With B1WC, we obtain for Ba2Sr2Se3Te (I4/mmm) a calculated band gap of 2.7 eV.

With DFT-r2SCAN, we obtain for Sr2CdGeN (No. 11) an elastic Debye temperature of 267.0 K.

With PET-MAD-S 1.6 (machine-learned potential), we obtain for Pt5Ga3 intermetallic (No. 55) a volume of 15 Å³/atom. In experiments on Pt5Ga3 (Cmmm), the volume is 14.74 Å³/atom (diffraction).

Calculations on the calcium gallium oxide CaGa4O7 (No. 15) with GFN1-xTB (tight binding) yield a volume of 13 Å³/atom. When it is measured, the volume is 13.36 Å³/atom (diffraction).

With DFT-PBEsol, we obtain for Ta3Si (I-4) a volume of 17 Å³/atom.

Calculations on the calcium zirconium tin oxide Ca2ZrSnO6 (No. 6) with DFT-r2SCAN yield an electron effective mass of 0.37 m_e.

Calculations on Nb4Mn3Fe (Pmmm) (-0.8% biaxial strain in the (010) plane) with DFT-r2SCAN yield a magnetic moment of 0.1 μB/atom.

With mTASK, we obtain for PuGa2 (P6/mmm) (+2.25% biaxial strain in the (11-20) plane) a magnetic moment of 2.0 μB/atom.

With DFT-PBEsol, we obtain for the molybdenum chromium boride MoCr3B4 (No. 6) a volume of 9 Å³/atom.

With rev-vdW-DF2, we obtain for the tin telluride SnTe2 (No. 186) a volume of 31 Å³/atom.

With BEEF-vdW, we obtain for the hafnium titanium molybdenum silicide HfTi4MoSi4 (No. 83) a formation energy of -0.7 eV/atom.

Calculations on C7H4Cl2O (No. 4) with r2SCAN+D3(BJ) yield a volume of 12 Å³/atom. When it is measured, the volume is 12.56 Å³/atom (120 K, diffraction).

With SevenNet-l3i5+D3(BJ) (machine-learned potential), we obtain for a sheet of Bi2O2ClBr (remark: without LO-TO splitting) a highest zone-center phonon of 530 cm-1.

With DFT-PBEsol, we obtain for cubic K2TeBr6 an electron effective mass of 0.34 m_e.

Calculations on V2CoNi3 intermetallic (No. 123) with DFT-r2SCAN yield a volume of 11 Å³/atom.

Calculations on the lithium tantalum oxide Li7TaO6 (No. 146) (+3% [11-20]/[1-100] shear strain) with DFT-HSE06 yield a calculated smallest direct gap of 6.356 eV, a hole mass (harmonic mean over directions) of 1.152 m_e, an energy relative to the unstrained cell of 1.435 meV/atom and a shear stress of 1.641 GPa.